First-principles data

LDA run on Sc2TaNbO8 (space group P2), 1 + 1 superlattice finished: me* = 1.89 m₀
LDA run on NiPdPtCo (space group Pmmm) finished: magnetic moment per atom = 0.84 μ_B/atom
HSE06@PBE run on WSe2, sheet (remark: doubtful: the step to a band edge, which was taken from another method's bands, may not hold here) finished: ionization energy = 5.30 eV
GGA-PBE run on Cd3SSeTe (space group Cm) finished: mean nearest-neighbour (NN) distance of cadmium for a coordination number of 4 = 2.709 angstrom
MACE-MPA-0+D3(BJ) (machine-learned potential) run on BiSbSe2Te, 2D form, two layers, parallel, Se over Bi finished: bilayer E_bind per unit area = 0.360 J/m^2
PBE+D3(BJ) run on MoWS4 (space group P-6m2) finished: volumetric mass density = 6.513 g cm⁻³, mean NN distance = 2.403 angstrom, lattice parameter a = 3.151 angstrom, lattice parameter c = 12.10 angstrom, mean nearest-neighbour (NN) distance of sulfur for a coordination number of 3 = 2.403 angstrom
GGA-PBE run on 2H delafossite AlAuO2 finished: ΔEf = -1.85 eV per atom
PET-MAD-S 1.6 (machine-learned potential) run on Li2AgSb (space group Fm-3m) (remark: doubtful: the cell's symmetry or starting geometry may have kept it from a lower structure) finished: volume per atom = 17.6 Å3/atom [lab value: Li2AgSb (F-43m): volume 17.83 Å³/atom (diffraction)]